Computed values

PET-OMat-S (machine-learned potential) predicts that monoclinic ordered Mg₀.₂₅Zn₀.₇₅S (Pm) has a formation energy of -0.96 eV per atom.
PBE+D3(BJ) predicts that trigonal ordered In₀.₇₅Ga₀.₂₅Te (P3m1) has a formation energy of -0.26 eV per atom.
rSCAN gives Cu3Au-type Ni₃In a formation energy of -0.05 eV per atom. As measured, Ni3In (P63/mmc) has a formation enthalpy of -47.1 kJ/mol (at 298 K).
PET-MAD-S 1.6 (machine-learned potential) gives orthorhombic HfSi₃C₂Ge₂ (Pmm2) a formation energy of 0.14 eV per atom.
rev-vdW-DF2 predicts that rhombohedral SnPbSeTe (R3m) has a formation energy of -0.43 eV per atom.
DFT (PBEsol) predicts that monoclinic SnGeSi (C2/m) has a formation energy of 0.07 eV per atom.
DFT (PBE) predicts that tetragonal Tb₂PdNi₂ (P4/mbm) has a formation energy of -0.56 eV per atom.
DFT-LDA gives SiC3O8 (C2) a formation energy of -1.59 eV per atom.
PET-MAD-S 1.6 (machine-learned potential) predicts that monoclinic ordered PbSe₀.₁₂₅Te₀.₈₇₅ (C2/m) has a formation energy of -0.54 eV per atom.
PET-MAD-S 1.6+D3(BJ) (machine-learned potential) predicts that trigonal AuCuBrI (P3m1) has a formation energy of -0.18 eV per atom.
vdW-DF gives Ag2In (Amm2) a formation energy of 0.03 eV per atom.
SevenNet-0 (machine-learned potential) predicts that orthorhombic Ba₃ZrSn₂O₉ (Cmmm) has a formation energy of -2.59 eV per atom.
MACE-MPA-0 (machine-learned potential) gives Ba2LaAg5S6 (C2/m) a formation energy of -1.07 eV per atom.
PET-OMAD-S (machine-learned potential) gives trigonal SiPdGe (P31m) a formation energy of -0.20 eV per atom.
DFT (PBE) gives rhombohedral MgSnO₃ (R32) a formation energy of -2.06 eV per atom.
vdW-DF-C09 predicts that monoclinic TaNbSb₂O₁₀ (Pm) (remark: doubtful: it includes the strain energy of another functional's geometry) has a formation energy of -2.04 eV per atom.